First-principles data

AlB3N4 (space group P-43m), +3% uniaxial strain along [111] by DFT-r2SCAN => theoretical smallest valence-to-conduction band gap at the same k-point 4.046 eV
ilmenite-type NaNbO3 by DFT-HSE06 => theoretical smallest valence-to-conduction band gap at the same k-point 5.768 eV; vs lab value: NaNbO3 (Pbcm): smallest direct gap = 4.45 eV (295 K, spectroscopic ellipsometry)
Ga3NO3 (space group R-3m) by DFT-HSE06 => theoretical smallest valence-to-conduction band gap at the same k-point 3.449 eV
GeO2 (space group I4/m) by DFT-HSE06 => theoretical smallest valence-to-conduction band gap at the same k-point 5.048 eV; vs lab value: GeO2 (rutile, P42/mnm): optical gap = 5.35 eV (direct-allowed transition)
N2S3O2 (space group C2/c) by RS-DDH => theoretical smallest valence-to-conduction band gap at the same k-point 3.187 eV
InAl4As3Bi2 (space group Imm2), on the lattice of InAl4As3Sb2 by DFT-r2SCAN => theoretical smallest valence-to-conduction band gap at the same k-point 0.734 eV
MgCd2Zn4O7 (space group Cm), -1% biaxial strain in the (001) plane by DFT-r2SCAN => theoretical smallest valence-to-conduction band gap at the same k-point 1.380 eV
Ca2Al2O5 (space group Ima2) by r2SCAN0 => theoretical smallest valence-to-conduction band gap at the same k-point 6.528 eV
AuCN (space group P6mm) by evGW0@r2SCAN => theoretical smallest valence-to-conduction band gap at the same k-point 2.377 eV
Ba2CaO3 (space group C2/c), +1.2% shear strain between [001] and [010] by DFT-HSE06 => theoretical smallest valence-to-conduction band gap at the same k-point 4.540 eV
Sr2Se3 (space group I41md), at 4 GPa by DFT-HSE06 => theoretical smallest valence-to-conduction band gap at the same k-point 1.136 eV
YAgSe2 (space group P2/m) by vdW-DF2 => theoretical smallest valence-to-conduction band gap at the same k-point 1.776 eV
rhombohedral BN, +2% uniaxial strain along [11-20] by DFT-HSE06 => theoretical smallest valence-to-conduction band gap at the same k-point 6.062 eV; vs lab value: BN (hexagonal (layered), P63/mmc): smallest direct gap = 6.42 eV (film, 300 K, photocurrent excitation spectroscopy)
InSbSe3 (space group Cmc2_1), -1.5% uniaxial strain along [100] by HSE06+D3(BJ) => theoretical smallest valence-to-conduction band gap at the same k-point 1.472 eV; vs lab value: unstrained InSbSe3 (Pnma): band gap = 0.92 eV (optical measurement)
KB2BiO6 (space group R-3) by DFT-HSE06 => theoretical smallest valence-to-conduction band gap at the same k-point 3.789 eV
ordered LiNbSe1.5S0.5 (space group P3m1), +1.5% uniaxial strain along [11-20] by DFT-PBEsol => theoretical smallest valence-to-conduction band gap at the same k-point 1.148 eV
SrSiO3 (space group R-3) by LC-ωPBE+SOC => theoretical smallest valence-to-conduction band gap at the same k-point 12.92 eV
anatase-type TaNO, +0.75% biaxial strain in the (001) plane by DFT-PBEsol => theoretical smallest valence-to-conduction band gap at the same k-point 1.850 eV; vs lab value: unstrained TaNO (C2/m): smallest direct gap = 2.59 eV (powder, optical)
Ga2AlBN4 (space group P-42m), +1.5% shear strain between [100] and [001] by DFT-r2SCAN => theoretical smallest valence-to-conduction band gap at the same k-point 3.368 eV
BaPdTe (space group F-43m) by B1WC => theoretical smallest valence-to-conduction band gap at the same k-point 1.609 eV
Ba2ZnO2Cl2 (space group C2/m) by DFT-r2SCAN => theoretical smallest valence-to-conduction band gap at the same k-point 4.854 eV
SrSiN2 (space group Cmce) by r2SCAN0 => theoretical smallest valence-to-conduction band gap at the same k-point 4.946 eV; vs lab value: SrSiN2 (P21/c): optical gap = 4.2 eV (roughly, at an unstated temperature)
ordered Mg0.5Cd0.5S0.5Te0.5 (space group Pmm2), -1.5% biaxial strain in the (001) plane by revPBE0 => theoretical smallest valence-to-conduction band gap at the same k-point 2.635 eV
Ag2CdSnSeSTe2 (space group Cm) by DFT-r2SCAN (remark: doubtful: the gap is so narrow that the bands may be crossed or inverted) => theoretical smallest valence-to-conduction band gap at the same k-point 0.039 eV
ordered Ba0.25Sr0.75HP (space group Imm2) by DFT (LDA) => theoretical smallest valence-to-conduction band gap at the same k-point 0.896 eV
ScSbSe3 (space group P2_1/m), -1% uniaxial strain along [100] by DD-RSH-CAM => theoretical smallest valence-to-conduction band gap at the same k-point 1.589 eV
ordered Ba0.8Ca0.2Te (space group I4/mmm) by HLE16 => theoretical smallest valence-to-conduction band gap at the same k-point 2.736 eV
Ga3AlPAs3 (space group Pmm2), -1.5% biaxial strain in the (001) plane by DD-r2SCANH => theoretical smallest valence-to-conduction band gap at the same k-point 2.064 eV
HgHI (space group P1) by r2SCAN50 => theoretical smallest valence-to-conduction band gap at the same k-point 4.648 eV
RaAuSeF (space group P4/nmm) by DFT (LDA) => theoretical smallest valence-to-conduction band gap at the same k-point 0.172 eV
AgMn2InTe4 (space group I-42m), +0.75% biaxial strain in the (001) plane by DFT-HSE06 => theoretical smallest valence-to-conduction band gap at the same k-point 2.037 eV, highest spin magnetic moment among all atomic sites 4.611 μ_B, total energy per atom referenced to zero strain 0.479 meV per atom, mean in-plane normal stress in the tension-positive convention 0.299 GPa
1T-SnSe2 (space group P-3m1) by HSE06+D3(BJ) => theoretical smallest valence-to-conduction band gap at the same k-point 1.926 eV; vs lab value: smallest direct gap = 1.62 eV (optical measurement)